DFT results

When HfZrGe$_{2}$O$_{8}$ (I-4m2) is calculated with DFT-PBE, the calculated band gap is 4.00 eV.
When ScInAl2N4 (Pm) is calculated with DFT-PBE, the calculated band gap is 2.11 eV.
We ran DFT-PBEsol on CuInC$_{2}$O$_{6}$ (R-3) (+0.75% biaxial strain in the (0001) plane) and found that its calculated band gap is 0.21 eV.
We ran DFT (LDA) on TiW$_{2}$ZrSi$_{4}$ (Pmm2) (on the lattice of TiW2NbSi4) and found that its calculated band gap is 0.00 eV.
We ran DFT-HSE06 on ScIn3N4 (Pm) and found that its calculated band gap is 1.69 eV.
When a 2D sheet of SbInSeTe$_{2}$ (on the lattice of SbBiSeTe2) is calculated with HSEsol, the calculated band gap is 1.05 eV.
We ran HSEsol on GeSi2C3 (P63mc) (-2.4% biaxial strain in the (11-20) plane, other dimensions held) and found that its calculated band gap is 2.52 eV.
We ran PBE+D3(BJ) on BiTaO$_{2}$Se$_{2}$ (P3m1) and found that its calculated band gap is 0.00 eV.
We ran GW (G₀W₀@PBE) on ScInN$_{2}$ (P4/mmm) and found that its calculated band gap is 1.36 eV.
When zirconium oxide (ZrO$_{2}$) (Pca2$_{1}$) (+2.4% uniaxial strain along [100]) is calculated with DFT-r2SCAN, the calculated band gap is 4.35 eV. As measured, unstrained ZrO2 (phase not stated) has a band gap of 5.8 eV.
When ZrSiC$_{2}$ (P3m1) is calculated with PBE0@PBE, the calculated band gap is 2.11 eV.
When NiAs-type CrTe (P63/mmc) (+1.5% shear strain between [11-20] and [0001]) is calculated with DFT-PBEsol, the calculated band gap is 0.00 eV. In experiments on unstrained CrTe (B8_1 (NiAs type), P63/mmc), the band gap is 0 eV (metallic, no gap).
When Ti2CAl (R-3m) (at 2 GPa) is calculated with LDA (VWN), the calculated band gap is 0.00 eV. Experiment gives Ti2CAl (MAX phase, P63/mmc) at ambient pressure a band gap of 0 eV (a metal, no gap).
When GaAlO$_{3}$ (R3c) is calculated with PBE0@PBE, the calculated band gap is 6.42 eV. As measured, GaAlO3 (alloy, R-3c) has a band gap of 6.45 eV (film, XPS energy-loss onset).
We ran DFT (LDA) on Bi2TeSe (P3m1) (on the lattice of Sb2TeSe) (remark: doubtful: the gap is so narrow that the bands may be crossed or inverted) and found that its calculated band gap is 0.08 eV.
When andalusite (Al$_{2}$SiO$_{5}$) is calculated with HSE06@PBE, the calculated band gap is 6.67 eV. When it is measured, the band gap is 9.2 eV (andalusite, 300 K, normal-incidence specular reflectance).